1. rutile HfO2 (space group P42/mnm): LDA average volume per atom 12 A^3/atom [observed: HfO2 (P21/c): volume 11.53 Å³/atom (diffraction)]
2. orthorhombic Hg1 I2 N1 P1 (space group No. 38): HSE06@PBE calculated minimum direct band gap 2.125 eV
3. monoclinic magnesium zinc oxide MgZn2O3 (space group No. 8), Cm site ordering, fraction of unlike pairs = 50%: rigid-ion Morse (force field) average volume per atom 12 A^3/atom
4. Heusler MnNi2Ge (space group Fm-3m), -3% uniaxial strain along [001]: PBEsol net magnetization 1.0 μB/atom
5. rhombohedral ruthenium tungsten nitride RuWN2 (space group No. 166): PBEsol D(E) averaged from about 0.2 eV below to about 0.2 eV above E_F 0.592 states/eV per atom, mean Fermi speed 5.473 10⁵ m/s
6. monoclinic barium lead titanium oxide BaPbTi2O6 (space group No. 6): PBEsol average volume per atom 13 A^3/atom
7. cubic C1 Ge7 Sn8 (space group No. 216): PBEsol frequency of the lowest Γ-point optical mode (negative values denote imaginary frequencies) 35.92 cm-1
8. rhombohedral intermetallic MnRuPt4Al2 (space group No. 166): PBEsol (remark: doubtful) D(E) averaged from about 0.2 eV below to about 0.2 eV above E_F 0.824 states/eV per atom, spin polarization P close to the Fermi level 14.61 %, largest single-site spin moment (m_max) 3.571 μ_B
9. tetragonal sodium lanthanum tin oxide NaLaSn2O6 (space group No. 123): HSE06 calculated minimum direct band gap 3.897 eV
10. rhombohedral intermetallic NbAl5 (space group No. 167): PBEsol mass density 3.925 g/cm³, average nearest-neighbor distance ⟨d_NN⟩ 2.737 Å, lattice parameter along the a axis 5.019 Å, lattice parameter c 26.51 Å, average of the 12 shortest interatomic distances from the Nb site 2.827 Å
11. wurtzite InSb, initialized in the wurtzite phase: vdW-DF-C09 (remark: doubtful) polycrystalline shear modulus in the Voigt-Reuss-Hill approximation 16.94 GPa, Young's modulus (Voigt–Reuss–Hill average) 44.78 GPa, elastic stiffness constant C11 65.60 GPa, elastic stiffness constant C12 35.82 GPa, elastic stiffness constant C13 23.10 GPa, elastic stiffness constant C33 81.76 GPa [observed: InSb (zincblende, F-43m): shear modulus 24.2 GPa (isotropic polycrystal average), Young's modulus 61.9 GPa (isotropic polycrystal average)]
12. trigonal cadmium zinc selenide Cd2ZnSe3 (space group No. 156), (11-20) plane strained biaxially by +0.75%: PBEsol CBM effective mass 0.06 m_e
13. rocksalt ZrAs: PBE D(E) averaged from about 0.2 eV below to about 0.2 eV above E_F 0.521 states/eV per atom, mean Fermi speed 7.109 10⁵ m/s, total energy with respect to the P63/mmc structure 69.94 meV atom⁻¹
14. orthorhombic Ba1 Hf1 O6 Pb1 Sr1 (space group No. 25): HSE06 calculated minimum direct band gap 2.975 eV
15. orthorhombic As1 In3 P2 (space group No. 44): r²SCAN CBM effective mass 0.05 m_e
16. In4BP3Sb2 (space group Cm): PBEsol frequency of the lowest Γ-point optical mode (negative values denote imaginary frequencies) -117.1 cm-1